DFT results

Crystal; Symmetry; Case; Theory; Remark; Result; experiment
Cd2ZnCl6; P-3m1, no. 164; -; PBE+D3(BJ); -; electron effective mass m* 0.37 m0; -
TaMoO4; Cmmm, no. 65; -; revPBE; doubtful: the cell isn't fully relaxed; total magnetic moment per atom 0.3 μ_B/atom; -
TiSSe; P3m1; -; LDA; -; "DOS near E_F (about ±0.2 eV) 0.270 states/eV per atom; mean carrier speed at the Fermi energy 3.706 10⁵ m/s"; -
Bi2TiAlO6; Amm2, no. 38; +2% [010] uniaxial strain, lateral dimensions fixed; SevenNet-0 (machine-learned potential); -; "E(ε) − E(0) 3.037 meV/atom; σ_uniaxial (tensile > 0) 3.781 GPa"; -
In; Im-3m; at 1 GPa; PBE; -; "volumetric mass density 7.059 g/cm^3; mean NN distance 3.274 angstrom; shortest interatomic distance involving In 3.274 angstrom"; In (distorted fcc, I4/mmm) at ambient pressure: density = 7.3 g/cm³
ScInSi2O7; C2, no. 5; +2% strain applied along the [010] axis; PBE; -; "E(ε) − E(0) 2.014 meV/atom; σ_uniaxial (tensile > 0) 2.767 GPa"; -
Ru4Ir3; P3m1, no. 156; +1.5% strain applied along the [11-20] axis; LDA; -; DOS near E_F (about ±0.4 eV) 0.884 states/eV per atom; -
PbAs2S4; Pnma, no. 62; -; PET-MAD-S 1.6 (machine-learned potential); -; cell volume per atom 24 Å³ per atom; volume = 23.16 Å³/atom (diffraction)
TiOsP; P-62m, no. 189; -3% equibiaxial strain in (10-10), other strain components zero; PBE; doubtful: the average over energy may be far from the value at the Fermi level itself, and can even change the other way; DOS near E_F (about ±0.2 eV) 0.692 states/eV per atom; -
Er10NiAl3; P6_3/mmc, no. 194; -; PBE; -; formation energy from the elements -0.3 eV per atom; -
CuRh2O4; Fd-3m; -; PBEsol; -; cell volume per atom 11 Å³ per atom; CuRh2O4 (I41/amd): volume = 10.76 Å³/atom (295 K, diffraction)
RhAl2; Fm-3m; -; MACE-MPA-0 (machine-learned potential); -; lowest q = 0 optical phonon frequency ν_opt (minus sign if imaginary) 227.9 cm⁻¹; -
Cs2MnSe2O6; R-3m; -; PBE+U; -; total magnetic moment per atom 0.0 μ_B/atom; -
Ni5Ge3; C2/c; at 20 GPa; PW91; -; cell volume per atom 11 Å³ per atom; -
ordered Mg0.25Cd0.75O; Cm, no. 8; P = 5 GPa; revPBE; -; calculated bandgap 0.5 eV; -
2H-WSe2; P63/mmc; +1% biaxial strain in the (0001) plane; GFN1-xTB (tight binding); -; cell volume per atom 19 Å³ per atom; unstrained WSe2 (P63/mmc): volume = 20.15 Å³/atom (diffraction)